DFT results

r2SCAN+D3(BJ) predicts that orthorhombic C₈H₁₀ (Pbca) (under biaxial strain of -4.5% in the (100) plane) has an energy relative to the unstrained cell of 1.571 meV/atom and a mean in-plane stress, positive in tension of -0.603 GPa.

AM05 gives HfSTe (F-43m) a volume of 27.0 Å³/atom.

TM gives VSn3Se8 (P-3m1) (remark: doubtful: it includes the strain energy of another functional's geometry) a formation energy of -0.47 eV/atom.

HSE12s predicts that monoclinic Ru₇Ga₃ (C2/m) has a density of states within about 0.2 eV of the Fermi level of 0.424 states/eV per atom.

LAK gives tetragonal SrBaBi (I4/mmm) (at the lattice parameters of SrBaSb) a density of states within about 0.2 eV of the Fermi level of 0.347 states/eV per atom.

HSEsol predicts that tetragonal CdMnGe (P4/nmm) (at the lattice parameters of CdMnSi) (remark: doubtful) has a largest spin moment on one atom of 4.164 μB.

DFT-PBEsol gives orthorhombic YIn₃AlN₅ (Imm2) (at the lattice parameters of ScIn₃AlN₅) a hole mass (harmonic mean over directions) of 0.606 m_e, a shear modulus (Hill average) of 39.81 GPa, a Young's modulus (Hill average) of 110.8 GPa, a Poisson's ratio (Hill average) of 0.392 and a longitudinal speed of sound in a polycrystal of 5.993 km/s.

DFT-HSE06 gives rhombohedral Na₄ZnP₂ (R3̄m) (remark: doubtful: it includes the strain energy of another functional's geometry) a formation energy of -0.43 eV/atom.

DFT-PBEsol predicts that monoclinic Sr₂Mg₂ZnHg₃Si₄ (Cm) has a lowest optical phonon at the zone centre (negative if imaginary) of 38.10 cm⁻¹.

WC gives orthorhombic Cs₂Cu₂ZrTe₄ (C222) a calculated smallest direct gap of 1.603 eV.

Experimentally, Rb2O (Fm-3m) at ambient pressure has a volume of 25.52 Å³/atom (diffraction). DFT-PBEsol predicts that antifluorite Rb₂O (0.5 GPa) has a volume of 24.5 Å³/atom.

DFT-r2SCAN predicts that KGaS2 (I-42d) has a volume of 25.2 Å³/atom.

DFT-r2SCAN predicts that tetragonal KAgGaBO₄ (I4̄) has a formation energy of -1.79 eV/atom.

HISS predicts that orthorhombic MgLa₃S (Pmmm) (remark: without LO-TO splitting) has a highest zone-center phonon of 331 cm-1.

In the lab, unstrained SnO (P4/nmm) shows a smallest direct gap of 2.5 eV. LDA (VWN) predicts that orthorhombic SnO (Pmn2₁) (under biaxial strain of -1% in the (100) plane) has a calculated smallest direct gap of 2.005 eV.

DFT-r2SCAN predicts that rhombohedral TaMoCo₁₀ (R3̄) has a density of states within about 0.4 eV of the Fermi level of 0.958 states/eV per atom, a spin polarisation near the Fermi level of -48.89 % and a largest spin moment on one atom of 1.539 μB.

PET-OMAD-S (machine-learned potential) predicts that Cu2SnSiP4 (Aem2) has a transverse speed of sound in a polycrystal of 2.196 km/s and an elastic Debye temperature of 277.0 K.

DFT-r2SCAN predicts that trigonal CrTiSiC₃ (P3m1) has a magnetic moment of 0.33 μB/atom.

DFT-HSE06 predicts that rhombohedral AlSiSbN₄ (R3) has a calculated smallest direct gap of 3.323 eV and a hole mass (harmonic mean over directions) of 1.605 m_e.

WC predicts that tetragonal Hf₄Mn (I4/m) has a density of states within about 0.2 eV of the Fermi level of 0.964 states/eV per atom.

DFT-r2SCAN predicts that trigonal La₃LuSc₂O₉ (P3m1) has a formation energy of -3.66 eV/atom.

In experiments on Cu3N (Pm-3m), the bulk modulus is 114 GPa (powder, synchrotron X-ray diffraction in a diamond anvil cell). DFT (LDA) predicts that Cu3N (Pm-3m) has a bulk modulus of 143 GPa.

As measured, unstrained V2O5 (Pmmn) has an optical gap of 2.31 eV (powder, diffuse reflectance). evGW0@r2SCAN predicts that monoclinic V₂O₅ (C2/c) (at the lattice parameters of Ta₂O₅) has a calculated band gap of 2.93 eV.

DFT-r2SCAN predicts that trigonal TlPtBiO₆ (P312) (under biaxial strain of +1.6% in the (101̄0) plane) has a calculated band gap of 0.00 eV.